We ran DFT (PBEsol) on Li3VTe3S in #160 and found that its D_calc is 3.309 g/cm3, its average nearest-neighbour interatomic distance is 2.368 Å, its cell parameter a is 8.334 Å, its cell parameter along the c axis is 12.18 Å and its average distance from the V site to its first coordination shell is 2.137 Å.

We ran DFT (PBEsol) on Ni4SiGe3 in #6 ((100)-plane biaxial strain: -0.8%) and found that its cell volume per atom is 13 Å³ per atom.

When HfSiN2O in #8 is calculated with MACE-MPA-0 (machine-learned potential), the cell volume per atom is 14 Å³ per atom.

When RbCuTe in #129 ((001)-plane biaxial strain: +1%) is calculated with hybrid DFT (HSE06), the theoretical minimum vertical band gap is 1.187 eV.

When Be2Zn3S3Se2 in #160 is calculated with DFT (PBEsol), the cell volume per atom is 18 Å³ per atom.

We ran DFT (r2SCAN) on α-ZrSi in Pnma and found that its cell parameter a is 7.007 Å, its b-axis lattice constant is 3.794 Å, its cell parameter along the c axis is 5.314 Å, its D_calc is 5.609 g/cm3, its average nearest-neighbour interatomic distance is 2.601 Å and its shortest Zr nearest-neighbor distance is 2.739 Å. Measurements on it find a = 6.993, b = 3.784, c = 5.3 Å (powder, Debye-Scherrer XRD, on the paper's own axes) and a density of 5.65 g/cm³ (FeB type, x-ray).

We ran revPBE on TaNbW2 in #6 and found that its theoretical bandgap energy is 0.0 eV.

When 4H-GeC ((0001)-plane biaxial strain: -1%) is calculated with GFN1-xTB (tight binding), the lowest zone-center optical phonon frequency (negative if imaginary) is 100.3 1/cm.

We ran DFT (r2SCAN) on Ta2NbVO10 in Pm (-1% biaxial strain in the (100) plane) and found that its cell volume per atom is 13 Å³ per atom.

We ran DFT (PBE) on SiSn in #156 ((0001)-plane biaxial strain: -0.5%) and found that its out-of-plane strain ε_⊥ for the (0001) orientation is 0.191 %.

We ran DFT (PBE) on Fe5Pt3 in #65 (at the lattice parameters of Fe5Co3) and found that its magnetic moment is 1.7 Bohr magnetons per atom.

When Ga5InAs6 in #156 is calculated with GFN1-xTB (tight binding), the modulus of rigidity (Hill average) is 26.97 GPa, the Hill-averaged Young's modulus is 70.10 GPa, the elastic stiffness constant C11 is 98.34 GPa, the elastic stiffness constant C12 is 39.39 GPa, the elastic stiffness constant C13 is 34.84 GPa and the elastic stiffness constant C33 is 110.2 GPa.

When W2S3Te in #44 is calculated with PBE+D3(BJ), the formation energy from the elements is -0.7 eV atom⁻¹.

We ran PBE0@PBE on HfGeO4 in #113 (+2.4% biaxial (001) strain at constant perpendicular cell length) and found that its theoretical minimum vertical band gap is 4.660 eV.

When Cs2HfS3 in #11 (ε = -2.25% along [001], all other strain components zero) is calculated with GLLB-SC, the m_e* is 0.80 m_0.

When rock-salt BaSe in Fm-3m is calculated with DFT (PBE) (remark: without LO-TO splitting), the highest phonon wavenumber at q = 0 (without LO–TO splitting) is 100 1/cm. As measured, it has a highest zone-centre phonon of 100 cm⁻¹ (infrared reflection TO mode).

We ran PBE+D3(BJ) on AuScH4 in #65 and found that its cell volume per atom is 9 Å³ per atom.

We ran DFT (PBEsol) on CaSrO4 in #97 (ε = +3% along [001], all other strain components zero) and found that its average nearest-neighbour interatomic distance is 1.845 Å, its minimum first-shell distance around O is 1.491 Å and its longest O bond length in the first coordination shell is 1.491 Å.

When ThPt2Ge2 in P4/nmm is calculated with optB86b-vdW (remark: doubtful: it includes the strain energy of another functional's geometry), the formation energy from the elements is -0.9 eV atom⁻¹.

We ran rSCAN on RuRhAl2 in #10 (ordered, space group P2/m) and found that its mean density of states in a window of roughly ±0.4 eV centred on E_F is 0.323 states/eV per atom.

When TiSiC2 in #160 ((0001)-plane biaxial strain: +1.5%) is calculated with B3LYP, the theoretical minimum vertical band gap is 2.692 eV.

We ran optB86b-vdW on Ni and found that its cell volume per atom is 11 Å³ per atom. As measured, it has a volume of 10.94 Å³/atom (293 K, diffraction).

We ran DFT (PBE) on VSeS in #187 and found that its magnetic moment is 0.3 Bohr magnetons per atom.

We ran optB88-vdW on RuB2 in #59 (under uniaxial strain of +2% in the [001] direction) (remark: without LO-TO splitting) and found that its highest phonon wavenumber at q = 0 (without LO–TO splitting) is 819 1/cm.